First-principles data

formula, symmetry, case, theory, remark, result, experiment
2H-cuprous aluminate, P6_3/mmc, -1.5% strain applied along the [1-100] axis, DD-RSH-CAM, -, calculated direct band gap 5.033 eV, -
AlAu, P-3m1, 4:4 superlattice, DFT-r2SCAN, -, phonon-limited in-plane resistivity ρab at 300 K 9.089 μΩ cm; phonon-limited resistivity along the c axis at 300 K 9.267 μΩ cm; dimensionless electron–phonon coupling λel-ph 0.462; 300 K electron mean free path 11.75 nm, "AlAu (monoclinic B31, P21/m): resistivity 12.4 μΩ cm"
HfSi5Mo2Ru4, I4/mmm, -, DFT-r2SCAN, -, average volume per atom 13.6 Å3/atom, -
Cu2Ti5W, I4/mmm, -, r²SCAN+SOC, -, calculated band-gap energy 0.00 eV, -
AuCs3I2, I4/mmm, -, DFT-r2SCAN, -, directionally averaged hole effective mass (harmonic mean) 1.387 mₑ, -
cubic perovskite strontium metasilicate, -, -, MACE-MPA-0 (machine-learned potential), -, average volume per atom 10.1 Å3/atom, "SrSiO3 (C2/c): volume 14.87 Å³/atom (293 K, diffraction)"
Ti3Co2Cu3, P-62m, -, DFT (LDA), -, DOS within ~0.2 eV of EF 0.660 states/eV per atom, -
CuGaNi2, P4/mmm, -, DFT-r2SCAN, -, formation energy from the elements -0.26 eV per atom, -
TeSe2, Fdd2, -, vdW-DF-cx, -, average volume per atom 26.9 Å3/atom, -
GeZn5, C2/m, -, HSE03, -, DOS within ~0.2 eV of EF 0.263 states/eV per atom, -
ordered NiGa0.25Al0.75, P4/mmm, -, OFR2, -, DOS within ~0.2 eV of EF 0.437 states/eV per atom, -
LiGaTe2, P3m1, -, DFT-HSE06, -, calculated band-gap energy 0.00 eV, "LiGaTe2 (chalcopyrite, I-42d): band gap 2.31 eV"
Ca2Ge3O8, C2/m, -, DFT-r2SCAN, without LO-TO splitting, maximum zone-center phonon frequency (no LO-TO splitting) 710 cm-1, -
CaPdPtSc2, Cmcm, -, PET-MAD-S 1.6 (machine-learned potential), without LO-TO splitting, maximum zone-center phonon frequency (no LO-TO splitting) 290 cm-1, -
La2MgY, P4/mmm, -, OFR2, -, DOS within ~0.2 eV of EF 1.270 states/eV per atom; average Fermi velocity 2.788 10⁵ m/s, -
PdTa, P4/mmm, -, DFT (LDA), -, frequency of the lowest Γ-point optical mode (negative values denote imaginary frequencies) 131.8 cm-1, -
Ru3W5, P-4m2, -, DFT-r2SCAN, -, average volume per atom 15.2 Å3/atom, -
B7N5P2, I-4m2, at 20 gigapascals, DFT-r2SCAN, -, relative volume change -5.979 %, -
FeSi-type ruthenium monosilicide, -, +1.5% strain applied along the [001] axis, DFT-PBEsol, -, energy relative to the unstrained structure 1.688 meV per atom; σ_uniaxial (tensile > 0) 2.841 GPa, -
Cs2NbRbSe3Te, Cm, -, vdW-DF3-opt2, -, formation energy from the elements -1.07 eV per atom, -
CsO2Tl, R-3m, -, MACE-MPA-0+D3(BJ) (machine-learned potential), -, average volume per atom 18.5 Å3/atom, -
ordered Sc0.8Al0.2N, Immm, -, DFT-r2SCAN, -, frequency of the lowest Γ-point optical mode (negative values denote imaginary frequencies) -79.35 cm-1, -
Al2O3 (aluminum oxide), Pnma, -, SevenNet-0+D3(BJ) (machine-learned potential), "doubtful: the cells may differ in a second way, such as a distortion that only some of them made, so their differences needn't come from the stated change", average volume per atom 10.5 Å3/atom, "Al2O3 (R-3c): volume 8.49 Å³/atom (298 K, diffraction)"
anti-Ruddlesden-Popper Ba4Bi2O, -, -, DFT-r2SCAN, -, average volume per atom 37.6 Å3/atom, -